First-principles data

With DFT-LDA, we obtain for NaSrP (F-43m) an electron effective mass of 0.20 m_e.

With GGA-PBEsol, we obtain for In$_2$CdGeSbAs$_3$ (Cm) a volume of 28 Å³/atom.

With PBEsol+SOC, we obtain for InAl$_3$AsBi$_3$ (Amm2) (in the unit cell of InAl$_3$AsSb$_3$) a lowest optical phonon at the zone centre (negative if imaginary) of 19.75 cm⁻¹.

Calculations on SnCu$_2$Ag (Amm2) with PET-OMat-S (machine-learned potential) yield a lowest optical phonon at the zone centre (negative if imaginary) of 47.91 cm⁻¹.

With HSE06+D3(BJ), we obtain for ZrPt3S4Se4 (P3m1) a formation energy of -0.7 eV/atom.

Calculations on ZnSr$_2$Si$_3$ (Cm) with PET-OMat-S (machine-learned potential) yield a lowest optical phonon at the zone centre (negative if imaginary) of 71.35 cm⁻¹.

With GGA-PBEsol, we obtain for CsRbCd2Sb2 (P4mm) a lowest optical phonon at the zone centre (negative if imaginary) of 23.70 cm⁻¹.

With PET-OMAD-S (machine-learned potential), we obtain for InGa$_3$P$_3$Bi (R3m) an elastic constant C44 of 24.51 GPa, a Poisson's ratio (Hill average) of 0.310, a longitudinal speed of sound in a polycrystal of 4.232 km/s, a transverse speed of sound in a polycrystal of 2.221 km/s and an elastic Debye temperature of 256.4 K.

With MACE-MPA-0 (machine-learned potential), we obtain for In$_2$AlSe$_2$P$_2$ (C2/m) a volume of 22 Å³/atom.

With HSE06 hybrid DFT, we obtain for InCoSi (P2$_1$/m) (biaxially strained by +1% in the (010) plane) a density of states within about 0.2 eV of the Fermi level of 0.412 states/eV per atom, an energy relative to the unstrained cell of 1.776 meV/atom and a mean in-plane stress, positive in tension of 1.853 GPa.

With rVV10, we obtain for TiSi$_5$Mo$_2$Ru$_4$ (I4/mmm) (remark: doubtful: it includes the strain energy of another functional's geometry) a formation energy of -0.4 eV/atom.

With GGA-PBEsol, we obtain for SnScN (P$\bar{6}$m2) a formation energy of -0.8 eV/atom.

With TM, we obtain for ordered Al$_{0.75}$In$_{0.25}$Se (Pm$\bar{3}$m) (uniaxial strain ε = +1.6% along [110]) a computed band gap of 0.0 eV.

Calculations on Ga$_2$ZnAuLa (I$\bar{4}$m2) with r2SCAN meta-GGA yield a resistivity at 300 K of 17 μΩ cm.

Calculations on CoNi$_2$Cs$_2$S$_4$ (Fmmm) with r2SCAN+rVV10 yield a volume of 24 Å³/atom.

Calculations on AlGa$_2$As$_2$Sb$_5$ (R3m) with SCAN+rVV10 yield a density of states within about 0.2 eV of the Fermi level of 0.139 states/eV per atom.

Calculations on ordered CdSnAs$_{0.5}$P$_{1.5}$ (C2) with r2SCAN meta-GGA yield a hole mass (harmonic mean over directions) of 0.120 m_e.

With SevenNet-l3i5 (machine-learned potential), we obtain for BaAg2Ga2 (I4/mmm) (remark: doubtful: it relaxed to a cell whose proportions differ from the given one's by over 8%) a volume of 24 Å³/atom.

Calculations on rhombohedral AlBi3Se6 (R3m) with HSE06+D3(BJ) yield a computed band gap of 0.7 eV.

Calculations on BaCu2AsP (I4mm) with DFT-LDA yield a density of states within about 0.2 eV of the Fermi level of 0.466 states/eV per atom.

With revTPSS, we obtain for RhLi$_2$CsCl$_6$ (R$\bar{3}$) (remark: doubtful: it includes the strain energy of another functional's geometry) a formation energy of -1.4 eV/atom.

Calculations on Al$_2$GaN$_3$ (Cmc2$_1$) with HSE06 hybrid DFT yield a computed band gap of 4.8 eV. In the lab, Al2GaN3 (alloy, P63mc) shows a band gap of 4.87 eV (film, optical transmittance and reflectance).

Calculations on CdZn$_2$Pt$_6$Rh$_3$ (C2/m) with WC yield a density of states within about 0.4 eV of the Fermi level of 0.786 states/eV per atom.

With GGA-PBEsol, we obtain for AlGa$_2$Ta (I$\bar{4}$m2) an elastic constant C13 of 61.42 GPa, an elastic constant C33 of 290.7 GPa, an elastic constant C44 of 94.16 GPa, a Drude plasma energy (mean over directions) of 2.212 eV, a Drude plasma energy (in the basal plane) of 2.303 eV and a Drude plasma energy (along c) of 2.019 eV.